Computed values

| compound | space group | case | functional | remark | net magnetic moment μ [μ_B/atom] | experimental value |
|---|---|---|---|---|---|---|
| AgCuF6 | P312, No. 149 | - | LDA+U | - | 0.0 | - |
| MnPt8 | I4/mmm, No. 139 | - | vdW-DF-cx | - | 0.5 | - |
| Cs2F5MoO | I4mm, No. 107 | under biaxial strain of -1.2% in the (001) plane | LDA | - | 0.1 | - |
| GdNi4In | F-43m | - | GGA-PBEsol | - | 1.2 | saturation moment per atom 1.15 μB (powder, 2 K, SQUID magnetometry) |
| BFe | Cmcm, No. 63 | sheared by +6.75% between the [100] and [001] axes | LDA | - | 0.7 | unstrained BFe (Pnma): saturation moment per atom 0.549 μB (powder, magnetometry) |
| AlFe | Imma, No. 74 | - | MS-PBEl | doubtful: it relaxed to a cell whose proportions differ from the given one's by over 8% | 1.0 | - |
| 1T-VSe2 | P-3m1 | - | r2SCAN+D3(BJ)+SOC | - | 0.4 | - |
| HfMnAu4 | C2/m | +4.5% shear strain between [010] and [100] | LDA | - | 0.7 | - |